| Crystal | Space group | Theory | Remark | Highest phonon wavenumber at q = 0 (without LO–TO splitting) [cm^-1] | measured |
|---|---|---|---|---|---|
| ScIn2F5 | C2/c | DFT-r2SCAN | has imaginary modes; without LO-TO splitting | 537 | - |
| Na2Pd(SeO4)2 | P-1 | DFT-r2SCAN | without LO-TO splitting | 935 | - |
| InMoSbO6 | P42nm | DFT-r2SCAN | without LO-TO splitting | 745 | - |
| ZrGeF6 | P2/c | r2SCAN+rVV10 | without LO-TO splitting | 571 | - |
| Ba2InBiO | P21/m | r2SCAN+rVV10 | without LO-TO splitting | 387 | - |
| SrGeOS | Pbcm | DFT-r2SCAN | without LO-TO splitting | 627 | - |
| GaTe | R-3m | r2SCAN+rVV10 | without LO-TO splitting | 290 | GaTe (C2/m): highest zone-centre phonon 284 cm⁻¹ (Raman scattering) |
| Ba2Hf3O8 | C2/m | DFT-r2SCAN | without LO-TO splitting | 665 | - |
| half-Heusler TaPtGa | - | DFT-r2SCAN | without LO-TO splitting | 201 | - |
| delafossite AgFeO2 | R-3m | r2SCAN+U | without LO-TO splitting | 633 | highest zone-centre phonon 645 cm⁻¹ (3R delafossite, single crystal, 300 K, Raman spectroscopy) |
| CaMn8S16 | P-3m1 | r2SCAN+rVV10 | without LO-TO splitting | 379 | - |
| BaFe3(CO3)4 | R3 | r2SCAN+U | has imaginary modes; without LO-TO splitting | 1511 | - |
| NASICON-type LiZr2(PO4)3 | R-3c | DFT-r2SCAN | has imaginary modes; without LO-TO splitting | 1208 | - |
| Rb2CuBr3 | Pnma | r2SCAN+rVV10 | without LO-TO splitting | 166 | - |
| LiTaO3 | R3m | DFT-r2SCAN | has imaginary modes; without LO-TO splitting | 703 | - |
| Sr2CuO2Br | R-3m | DFT-r2SCAN | without LO-TO splitting | 646 | - |
| AgZn2F6 | C2/m | DFT-r2SCAN | has imaginary modes; without LO-TO splitting | 457 | - |
| RbNa2TaSe4 | I-42m | r2SCAN+rVV10 | has imaginary modes; without LO-TO splitting | 276 | - |
| orthorhombic OsB2 | Pmmn | DFT-r2SCAN | without LO-TO splitting | 858 | - |
| KFeH4P4O14 | P-1 | r2SCAN+U+rVV10 | without LO-TO splitting | 2920 | - |
| freboldite (CoSe) | - | DFT-r2SCAN | without LO-TO splitting | 217 | - |
| Ba3LaIrO6 | R-3c | DFT-r2SCAN | without LO-TO splitting | 525 | - |
| BiZn2O2(PO4) | Pnma | DFT-r2SCAN | without LO-TO splitting | 1127 | - |
| Sc2Te3 | P21/m | r2SCAN+rVV10 | without LO-TO splitting | 271 | - |
| CuFe2F8·2H2O | C2/c | r2SCAN+U | without LO-TO splitting | 3571 | - |
| Ba3MnSb2O6 | P-3m1 | r2SCAN+U | without LO-TO splitting | 612 | - |
| Au2Ga2SeS3 | C2 | DFT-r2SCAN | has imaginary modes; without LO-TO splitting | 377 | - |
| tetragonal SiS2 | - | DFT-r2SCAN | without LO-TO splitting | 546 | SiS2 (bulk chain structure of edge-sharing tetrahedra, Ibam): highest zone-centre phonon 630 cm⁻¹ (Raman) |
| K2GeF6 | P63mc | DFT-r2SCAN | without LO-TO splitting | 639 | K2GeF6 (P-3m1): highest zone-centre phonon 630 cm⁻¹ (powder, Raman) |
| BiFeO4 | I41/a | r2SCAN+U | has imaginary modes; without LO-TO splitting | 664 | - |
| HfO2 | Pbcn | DFT-r2SCAN | without LO-TO splitting | 787 | HfO2 (monoclinic, P21/c): highest zone-centre phonon 774 cm⁻¹ (highest Raman-active mode, Raman spectroscopy) |
| LaCr(PO4)2 | P-3 | r2SCAN+U | without LO-TO splitting | 1107 | - |